First-principles data

crystal	space group	system	method	remark	result	experiment
Hf$_2$TaWC$_4$	I4/mmm	-	DFT (r2SCAN)	-	density of states within about 0.2 eV of the Fermi energy 0.265 states/eV per atom	-
Ni$_3$SnN	Pm-3m	-	SevenNet-l3i5 (machine-learned potential)	-	maximum zone-centre vibrational frequency of the computational cell 296.8 cm⁻¹	-
TiHfV$_2$N$_4$	P3m1	-	TPSS	-	density of states within about 0.2 eV of the Fermi energy 0.572 states/eV per atom	-
FeIr$_5$	Cmmm	ε_[100] = +2.4%, uniaxial	hybrid DFT (HSE06)	-	density of states within about 0.4 eV of the Fermi energy 0.617 states/eV per atom; maximum local spin moment 3.672 μ_B; strain-induced change in total energy 9.227 meV/atom; σ$_{uniaxial}$ (tensile > 0) 9.012 GPa	-
nickel pyroarsenate	C2/m	15 GPa	PBEsol0	-	V/N 10.3 Å³/atom	Ni2As2O7 (P1) at ambient pressure: volume 11.44 Å³/atom (295 K, diffraction)
CsLiMnTe2	I-4m2	+1.6% biaxial strain in the (001) plane, other dimensions held	hybrid DFT (HSE06)	not the ground state	lowest ω$_{opt}$(Γ) (< 0 if imaginary) 40.04 cm⁻¹	-
Pd$_3$Zn	Pm-3m	-	mBEEF	-	average Fermi velocity 3.755 10⁵ m/s	-
La2FeZnO6	R-3	-	hybrid DFT (HSE06)	doubtful	calculated VBM–CBM gap 2.71 eV	-
Sr$_3$VBiO$_8$	R3m	-	hybrid DFT (HSE06)	without LO-TO splitting	ω$_{max}$(Γ) 875 cm⁻¹	-
In$_5$Al$_3$N$_8$	Cm	-	DFT-LDA	-	calculated VBM–CBM gap 0.52 eV	-
TiVN	P3m1	-	WC	-	formation energy -1.26 eV per atom	-
Hg$_4$ZnSe$_2$Te$_3$	R3m	biaxially strained by -3% in the (11-20) plane, cell otherwise fixed	Stillinger-Weber (force field)	-	strain-induced change in total energy 19.02 meV/atom; average in-plane stress (σ$_{xx}$ + σ$_{yy}$)/2 (tensile > 0) -3.534 GPa	-
sulfur	Cmme	1 GPa	DFT-LDA	-	calculated VBM–CBM gap 0.66 eV	S (orthorhombic, Fddd) at ambient pressure: band gap 2.6 eV
BeCdZn$_2$Te$_4$	R3m	-	DFT (PBEsol)	doubtful	static dielectric constant 11.0	-
In$_3$GaAl$_3$P$_7$	R3m	-	DFT (r2SCAN)	without LO-TO splitting	ω$_{max}$(Γ) 469 cm⁻¹	-
SiCO$_4$	P1	-	DFT (PBEsol)	-	CBM effective mass 0.62 m_e	-
Pb$_4$SnSSe$_4$	R3m	-	hybrid DFT (HSE06)	doubtful	CBM effective mass 0.14 m_e	-
Sc$_2$Te	I4/mmm	+1.5% (001) biaxial strain	DFT (PBEsol)	without LO-TO splitting	ω$_{max}$(Γ) 279 cm⁻¹	-
Sr$_2$CaO$_3$	P-3m1	-	DFT (r2SCAN)	without LO-TO splitting	ω$_{max}$(Γ) 478 cm⁻¹	-
CoRuPd$_4$Al$_6$	I4/mmm	-	DFT-LDA	-	density of states within about 0.4 eV of the Fermi energy 0.323 states/eV per atom	-
Cd3ZnSTe3	R3m	-	DFT-LDA	doubtful: the gap is so narrow that the bands may be inverted	hole effective mass m$_h$* harmonically averaged over directions 0.106 m_e	-
Hf$_3$C$_2$N	I4/mmm	-	optB86b-vdW	-	density of states within about 0.2 eV of the Fermi energy 0.196 states/eV per atom	-
TiNbAl	P63/mmc	+2.4% shear strain between [11-20] and [1-100]	OFR2	-	calculated VBM–CBM gap 0.00 eV	-
Cd4Sb3AsBr4	Cm	-	rVV10	-	theoretical density 5.397 g/cm^3; mean nearest-neighbour distance 2.741 Å; lattice constant a 9.665 Å; b lattice parameter 8.499 Å; length of lattice vector c 9.730 Å; lattice angle β of the conventional cell 111.4 degrees	-
Cd$_2$NiRh	P4/mmm, no. 123	-	MACE-MPA-0 (machine-learned potential)	doubtful: it relaxed to a cell whose proportions differ from the given one's by over 8%	C$_{44}$ 85.09 GPa; VRH Poisson's ratio 0.365; longitudinal sound velocity v$_l$ (polycrystalline) 4.015 km s⁻¹; transverse sound velocity v$_t$ of the polycrystalline aggregate 1.853 km s⁻¹; Debye temperature from elastic constants 245.3 K	-
Hg$_3$S$_2$Se	P-4m2	-	DFT (r2SCAN)	-	calculated VBM–CBM gap 0.00 eV	-
W$_3$B$_2$	P4/mbm	-	HISS	-	bulk modulus 379 GPa	-
HfZnNi	I4mm	-	optPBE-vdW	-	formation energy -0.29 eV per atom	-
Ge$_2$Y$_2$S$_5$	P-3m1	-	BEEF-vdW	-	lowest ω$_{opt}$(Γ) (< 0 if imaginary) -99.16 cm⁻¹	-
Ta$_3$B$_4$	Immm	-	DFT (PBEsol)	-	V/N 10.2 Å³/atom	volume 10.30 Å³/atom (diffraction)
Zr$_4$Mo$_4$Al$_3$Ga	Amm2	-	DFT (PBEsol)	without LO-TO splitting	ω$_{max}$(Γ) 366 cm⁻¹	-
Ba6SnGeO2	Fm-3m	-	AM05	-	Hill shear modulus 26.67 GPa; Young's modulus (Voigt–Reuss–Hill average) 65.32 GPa; maximum zone-centre vibrational frequency of the computational cell 292.9 cm⁻¹; VRH Poisson's ratio 0.224; longitudinal sound velocity v$_l$ (polycrystalline) 3.658 km s⁻¹; transverse sound velocity v$_t$ of the polycrystalline aggregate 2.181 km s⁻¹	-